Computed values

| Compound | Symmetry | System | Theory | Remark | Result | experiment |
|---|---|---|---|---|---|---|
| Pb₂ZrTiO₆ | Pmm2 | under biaxial strain of +2.4% in the (001) plane | DFT (PBE) | - | E(ε) − E(0) 6.050 meV per atom; average in-plane normal stress (+ tensile, − compressive) 3.172 GPa | - |
| AgTlTe | Pnma | under biaxial strain of +0.8% in the (001) plane | DFT (PBE) | - | calculated smallest valence-to-conduction band gap at the same k-point 0.686 eV | - |
| CrVO₃ | R3c | under biaxial strain of +1% in the (0001) plane | DFT (PBEsol) | - | mean density of states in a window of roughly ±0.2 eV centred on EF 0.461 states/eV per atom; spin polarisation of the electronic states near the Fermi level -100 %; maximum local spin moment 1.979 μ_B; E(ε) − E(0) 1.420 meV per atom; average in-plane normal stress (+ tensile, − compressive) 2.370 GPa | - |
| LaBiN2Br2 | Pmm2 | - | DFT (PBEsol) | doubtful | mean density of states in a window of roughly ±0.2 eV centred on EF 0.457 states/eV per atom | - |
| Cd₆S₅Se | C2/m | - | DFT (PBE) | - | mass density 5.985 g/cc; mean nearest-neighbour distance 2.724 Å; lattice constant a 12.36 Å; b lattice parameter 5.534 Å; c 7.815 Å; conventional unit cell angle β 108.4 degrees | - |
| Zr₃TiO₈ | Amm2 | P = 8 GPa | mBJ | doubtful | me* 3.28 m0 | - |
| Cd₆PAs₃ | R3̄m | - | DFT (PBEsol) | - | ΔEf 0.13 eV atom⁻¹ | - |
| Sn₂C₃Si₃ | P3m1 | - | DFT (PBEsol) | - | ΔEf 0.45 eV atom⁻¹ | - |
| InGaS3 | R3c | +3% biaxial strain in the (0001) plane | PBE0 | - | calculated energy gap 1.61 eV | unstrained InGaS3 (P61): band gap 2.73 eV (imaging spectroscopic ellipsometry) |
| EuGa₃Al | I4mm | +0.8% strain applied along the [001] axis | DFT (PBE) | - | volume 21.0 Å^3/atom | - |
| Y₂O₂Se | I4/mmm | - | GW (G₀W₀@PBE) | - | calculated energy gap 3.45 eV | - |
| löllingite-type RuAs₂ | - | - | DFT (r2SCAN) | without LO-TO splitting | highest phonon wavenumber at q = 0 (without LO–TO splitting) 303 cm⁻¹ | - |
| NbMo | Cmmm | - | DFT (PBE) | - | volume 16.8 Å^3/atom | - |
| ScInO₃ | R32 | under biaxial strain of -3% in the (0001) plane | DFT (PBEsol) | - | volume 11.9 Å^3/atom | - |
| Sn₃SiGe₄ | P3m1 | (112̄0) biaxial strain, ε∥ = -1.5%, ε⊥ = 0 | GFN1-xTB (tight binding) | - | wavenumber of the lowest-lying optical phonon at the Brillouin zone centre (negative if imaginary) 11.01 cm⁻¹ | - |
| Al₃InP₄ | Pm3̄m | - | DFT (PBEsol) | - | mean density of states in a window of roughly ±0.2 eV centred on EF 0.447 states/eV per atom | - |